Task: estimate the LDA (VWN) result for tetragonal PbTiO3 (P4mm).
Answer: theoretical minimum direct band gap 2.166 eV

Task: estimate the PBE result for Zn₃S₂Se (P3m1, #156) (+3% isotropic strain within the (0001) plane).
Answer: theoretical minimum direct band gap 1.263 eV

Q: What does B3LYP give for diamond cubic Si (Fd3̄m, #227)?
A: The theoretical minimum direct band gap is 3.933 eV.
Experiment gives it a smallest direct gap of 3.4 eV (300 K).

Task: estimate the HSE06+D3(BJ) result for corundum-type Ga₂O₃.
Answer: theoretical minimum direct band gap 4.344 eV
Experimentally, Ga2O3 (R-3c) has a smallest direct gap of 5.3 eV (α (corundum)).

Q: What does HSE06@PBE give for Mg₂SiO₄ (Fd3̄m, #227) ([001] axis strained uniaxially by -1%)?
A: The theoretical minimum direct band gap is 6.996 eV.
In experiments on unstrained Mg2SiO4 (forsterite, Pnma), the optical gap is 7.5 eV (single crystal, onset of absorption, possibly excitonic, band gap may be higher, optical transmission).

Task: estimate the GW (G₀W₀@PBE) result for tetragonal NbKO₃ (+2.25% isotropic strain within the (001) plane).
Answer: theoretical minimum direct band gap 3.202 eV

Task: estimate the PBEsol result for Sn₂HfBa₃O₉ (P4/mmm, #123).
Answer: theoretical minimum direct band gap 1.856 eV

Q: What does GW (G₀W₀@PBE) give for zinc-blende CdS (F-43m) (at 4 GPa)?
A: The theoretical minimum direct band gap is 2.081 eV.
In the lab, CdS (sphalerite, F-43m) at ambient pressure shows a band gap of 2.42 eV (298 K).

Q: What does GW (G₀W₀@PBEsol) give for Na3As-type Li₃P (+2% isotropic strain within the (0001) plane)?
A: The theoretical minimum direct band gap is 2.959 eV.

Task: estimate the PBE0@PBE result for an isolated sheet of Sb₂Ge₃O₉ (uniaxially strained in-plane by +0.5%, normal to a shortest lattice vector).
Answer: theoretical minimum direct band gap 6.383 eV

Q: What does LDA give for CdSn5S6 (Pm)?
A: The theoretical minimum direct band gap is 0.757 eV.

Task: estimate the HSEsol result for rock-salt NaF (Fm-3m) (at 4 GPa).
Answer: theoretical minimum direct band gap 8.982 eV
When NaF (Fm-3m) at ambient pressure is measured, the band gap is 11.5 eV.

Task: estimate the LDA result for ZnMgO₂ (R3̄m, #166).
Answer: theoretical minimum direct band gap 2.939 eV
Experiment gives ZnMgO2 (alloy, P63mc) a band gap of 4.5 eV (film).

Q: What does PBE give for an isolated sheet of MoWO₆ (uniaxially strained in-plane by -1%, normal to a shortest lattice vector)?
A: The theoretical minimum direct band gap is 2.027 eV.

Q: What does PBEsol give for cassiterite (SnO₂) (+2% isotropic strain within the (001) plane)?
A: The theoretical minimum direct band gap is 0.757 eV.
Experiment gives SnO2 (P42/mnm) a band gap of 3.7 eV (n-type).

Q: What does GW (G₀W₀@PBE) give for α-CsCl (Pm3̄m, #221) (-0.75% isotropic strain within the (110) plane)?
A: The theoretical minimum direct band gap is 7.499 eV.
When unstrained CsCl (CsCl type, Pm-3m) is measured, the band gap is 8.3 eV (mostly low-temperature values).